Calculated properties

vacancy-ordered double perovskite HfRb$_{2}$Cl$_{6}$ (space group Fm$\bar{3}$m) | HSEsol | calculated minimum direct energy gap 5.414 eV
InB$_{2}$N$_{2}$Sb (space group Cm), under 9 GPa pressure | mBJ (remark: doubtful: the gap is so narrow that the bands may be crossed or inverted) | calculated minimum direct energy gap 0.709 eV
GeSnO3 (space group Amm2) | PBE+D2 | calculated minimum direct energy gap 2.225 eV
NbLiO$_{3}$ (space group C2/m) | HSE06@PBE | calculated minimum direct energy gap 5.700 eV; vs lab value: NbLiO3 (R3c): smallest direct gap 3.9 eV (single crystal, 298 K, direct transition)
AgSbSe$_{2}$ (space group P3m1) | HSE06 | calculated minimum direct energy gap 0.779 eV
CdHg4S5 (space group I-4m2) | r2SCANh | calculated minimum direct energy gap 0.432 eV
Ba2GaNbO6 (space group Pmm2) | vdW-DF-cx | calculated minimum direct energy gap 1.530 eV
MgHgS2 (space group R3m) | PBE0@PBE | calculated minimum direct energy gap 2.378 eV
WMoS4, sheet, +3% uniaxial strain in its plane, at right angles to a shortest lattice vector | HSE06 | calculated minimum direct energy gap 2.200 eV
Sn$_{2}$Ge$_{3}$SiN$_{8}$ (space group Pm) | PBE | calculated minimum direct energy gap 1.197 eV
ZrGeO$_{4}$ (space group Cmmm) | GW (G₀W₀@PBE) | calculated minimum direct energy gap 2.816 eV
Ru$_{4}$GeSi$_{3}$ (space group R3), ε_[0001] = +2.4%, uniaxial | HSE06@PBE (remark: doubtful: the step to a band edge, which was taken from another method's bands, may not hold here) | calculated minimum direct energy gap 0.340 eV
Zr$_{2}$SSe$_{3}$, two-dimensional (2D) nanosheet | HSE03 | calculated minimum direct energy gap 1.553 eV
SnCd$_{2}$MgO$_{4}$ (space group Amm2), ε_[010] = -1%, uniaxial | LAK | calculated minimum direct energy gap 0.860 eV
In$_{3}$GaN$_{4}$ (space group Cm) | mBJ | calculated minimum direct energy gap 0.982 eV
ZrSiC$_{2}$ (space group P3m1) | HSE06@PBE | calculated minimum direct energy gap 1.943 eV
Zn$_{4}$MgO$_{5}$ (space group I$\bar{4}$m2) | LDA | calculated minimum direct energy gap 0.887 eV; vs lab value: Zn0.8Mg0.2O (alloy, Fm-3m): smallest direct gap 4.73 eV (film, abstract says band gap)
Sc$_{2}$YLaO$_{6}$ (space group Cm), ε_[100] = +2.25%, uniaxial | TPSS | calculated minimum direct energy gap 3.656 eV
TaNaN$_{2}$ (space group R$\bar{3}$m), +3% (0001) biaxial strain | LDA | calculated minimum direct energy gap 1.718 eV
vacancy-ordered double perovskite SnCs$_{2}$Cl$_{6}$, -2% (001) biaxial strain | HSE06@PBE | calculated minimum direct energy gap 3.861 eV; vs lab value: unstrained SnCs2Cl6 (vacancy-ordered double perovskite, Fm-3m): band gap 3.9 eV
rock-salt CdS (space group Fm-3m) | GW (G₀W₀@PBE) | calculated minimum direct energy gap 2.860 eV; vs lab value: CdS (P63mc): band gap 2.5 eV
BAl7N8 (space group Cm) | LDA | calculated minimum direct energy gap 4.194 eV
Ge5Si3 (space group P3m1), +1% uniaxial strain along [11-20] | GFN1-xTB (tight binding) | calculated minimum direct energy gap 0.658 eV
rutile GeO2 (space group P42/mnm), +1.5% uniaxial strain along [001] | HSE06@PBE | calculated minimum direct energy gap 3.254 eV; vs lab value: unstrained GeO2 (rutile, P42/mnm): band gap 4.68 eV (10 K, optical absorption)
AlGa$_{2}$InO$_{6}$ (space group R3) | PBEsol | calculated minimum direct energy gap 2.731 eV
NbBiNa$_{2}$O$_{6}$ (space group R3) | PBE | calculated minimum direct energy gap 1.338 eV
Sc$_{2}$CS (space group P3m1) | PBE0 | calculated minimum direct energy gap 2.844 eV
wurtzite GaP (space group P6$_{3}$mc) | r2SCAN+SOC | calculated minimum direct energy gap 1.620 eV; vs lab value: GaP (wurtzite, P63mc): band gap 2.13 eV (nanostructure, 4 K)
anatase-type ZrO$_{2}$ | WC | calculated minimum direct energy gap 4.052 eV; vs lab value: ZrO2 (monoclinic, P21/c): smallest direct gap 5.3 eV (electron energy loss spectroscopy)
In$_{3}$GaO$_{6}$ (space group Pm) | HSE06@PBE | calculated minimum direct energy gap 2.645 eV
AlGa$_{2}$P$_{3}$ (space group P3m1), ε_[1$\bar{1}$00] = +1.2%, uniaxial | PBE | calculated minimum direct energy gap 1.605 eV
Al$_{2}$GaScN$_{4}$ (space group P$\bar{4}$2m), +1.6% (001) biaxial strain | B3LYP | calculated minimum direct energy gap 5.068 eV